Benchmark for CsFe2S3 (Cmcm)

### Volume
| source | value | notes |
|---|---|---|
| r2SCAN+rVV10 | 24.8 Å³/atom | calculated |
| DFT (r2SCAN) | 26.18 Å³/atom | calculated |
| measured | 25.18 Å³/atom | diffraction |